Simulation summary

[r2SCAN+U+rVV10] Fe₂OCl₄·4H₂O (space group P-42m): highest magnetic moment on any atom = 3.64 Bohr magnetons, magnetization = 0.00 T, energy of the lowest non-ferromagnetic order relative to the ferromagnetic state = -189 meV per magnetic atom
[r²SCAN] Fe4As3P (space group Pm): mass density = 7.46 g cm⁻³, energy relative to the most stable decomposition products = 34 meV per atom, cohesive energy of the solid = 4.00 eV per atom, density of states at the Fermi level = 0.08 per eV per atom
[r2SCAN+D3] yttrium oxybromide (space group P4/nmm): magnetization M = 0.00 Bohr magnetons per atom
[r²SCAN] Sc₂MgNi₂ (space group P4/mbm), non-spin-polarized: compression modulus = 90 GPa
[r²SCAN] SrNiGe (space group Pnma): mass density = 5.38 g cm⁻³, energy relative to the most stable decomposition products = -32 meV per atom, cohesive energy of the solid = 3.99 eV per atom, density of states at the Fermi level = 0.54 per eV per atom
[PBE] UPt₄In (space group F-43m): enthalpy of formation = -0.59 eV per atom
[r²SCAN] Sc₂TcO₅ (space group C2/c): magnetization M = 0.00 Bohr magnetons per atom
[r²SCAN] Ti3Te (space group I-4): magnetization M = 0.04 Bohr magnetons per atom
[r2SCAN+U] Rb2CuCrCl6 (space group Fm-3m): mean atomic volume = 23.6 A^3/atom
[r²SCAN] Sr2NiSi3 (space group P6/mmm): mass density = 3.97 g cm⁻³, cohesive energy of the solid = 4.27 eV per atom, density of states at the Fermi level = 0.37 per eV per atom
[PBEsol+DMFT at 600 K, paramagnetic] CdCl2-type cobalt chloride: largest DMFT instantaneous local moment m_inst along the spin quantisation axis = 2.89 Bohr magnetons, largest long-time local moment (z component, paramagnetic DMFT) = 2.9 Bohr magnetons, paramagnetic DFT+DMFT gap = 3.9 eV [expt.: optical gap = 3.35 eV (single crystal, charge-transfer absorption edge)]
[r2SCAN+U] MgNiMnO₄ (space group P4₁22): mass density = 4.69 g cm⁻³, energy relative to the most stable decomposition products = -5 meV per atom
[r2SCAN+rVV10] RbHgF3 (space group P63/mmc): mean atomic volume = 18.9 A^3/atom [expt.: RbHgF3 (Pm-3m): volume = 17.86 Å³/atom (diffraction)]
[HSEsol] Cu₂CdSiSe₄ (space group I-42m): theoretical energy band gap = 1.55 eV
[HSE06] Ag₂BaSiSe₄ (space group I222): theoretical Eg (direct) = 1.86 eV, mass density = 5.45 g cm⁻³, energy relative to the most stable decomposition products = -36 meV per atom [expt.: Ag2BaSiSe4 (tetragonal, I-42m): density = 5.631 g/cm³ (calculated from X-ray cell)]
[r2SCAN+rVV10] CsThCl₃F₂ (space group Pnma): mean atomic volume = 26.5 A^3/atom
[HSE06] Al2Si3O8(OH)2·H2O (space group P1): theoretical Eg (direct) = 7.24 eV
[r²SCAN] rubidium lead fluoride (space group P2₁/c): theoretical energy band gap = 4.55 eV
[r2SCAN+U] BaVF₆ (space group P-1): theoretical energy band gap = 1.35 eV
[r²SCAN] Cu2Sb (space group P4/nmm): mean atomic volume = 16.1 A^3/atom [expt.: volume = 16.28 Å³/atom (diffraction)]
[r2SCAN+U] Mn2Te3O8 (space group C2/c): magnetization M = 0.00 Bohr magnetons per atom
[r²SCAN] YbBiO₄ (space group Fddd): enthalpy of formation = -1.95 eV per atom
[r²SCAN] rubidium metaphosphate (space group Pnma): enthalpy of formation = -2.44 eV per atom [expt.: RbPO3 (P21/c): formation enthalpy = -1237 kJ/mol (298.15 K, National Bureau of Standards evaluation of decomposition pressures)]
[HSE06, on r2SCAN+rVV10's cells] KIn₃S₄ (space group I422): dE_g/dP (HSE06) = -156.0 meV per GPa
[r²SCAN] Cs₂FeAs₂ (space group Ibam): highest magnetic moment on any atom = 2.80 Bohr magnetons, magnetization = 0.00 T, absolute spin polarisation at the Fermi level = 0.0 %, energy of the lowest non-ferromagnetic order relative to the ferromagnetic state = -203 meV per magnetic atom
[HSEsol] cadmium germanium nitride (space group R-3m): theoretical Eg (direct) = 2.41 eV, mass density = 8.35 g cm⁻³, energy relative to the most stable decomposition products = 401 meV per atom
[PBEsol] antifluorite lithium sulfide: enthalpy of formation = -1.36 eV per atom [expt.: formation enthalpy = -106.7 kcal/mol (298 K)]
[HSE06] NaInSeS (space group R3m): theoretical energy band gap = 2.09 eV
[HSE06] RbMgAs (space group P4/nmm): theoretical energy band gap = 1.87 eV
[r2SCAN+U+rVV10] LiMnTiI₆ (space group P312) (remark: the magnetic order is undecided): highest magnetic moment on any atom = 4.60 Bohr magnetons, magnetization = 0.00 T, energy of the lowest non-ferromagnetic order relative to the ferromagnetic state = 0.0 meV per magnetic atom
[HSE06] beta-GaS (space group P63/mmc): theoretical energy band gap = 2.56 eV [expt.: band gap = 2.5 eV]
[r2SCAN+D4] half-Heusler HfRhBi: mean atomic volume = 21.5 A^3/atom